First-principles data

Calculations on cubic GaMnFe2 (space group Fm-3m) with rev-vdW-DF2 yield a cell length a of 5.650 Å.
Calculations on rhombohedral S (space group R-3) with PBE0 (remark: it relaxed far from the starting structure) yield a cell length a of 11.096 Å and a lattice constant c of 5.555 Å. In the lab, S (R-3) shows a = 10.818, c = 4.28 Å (rhombohedral, S6 rings, 298 K, X-ray diffraction).
With HSEsol, we obtain for Li (space group Im-3m) a cell length a of 3.457 Å. Experimentally, Li (Im-3m) has a = 3.511 Å (bcc, 293 K, isotope Li-6).
With revPBE, we obtain for natrotantite (Ta4Na2O11) a cell length a of 6.305 Å and a lattice constant c of 37.131 Å. Experimentally, it has a = 6.198, c = 36.56 Å (293 K, diffraction).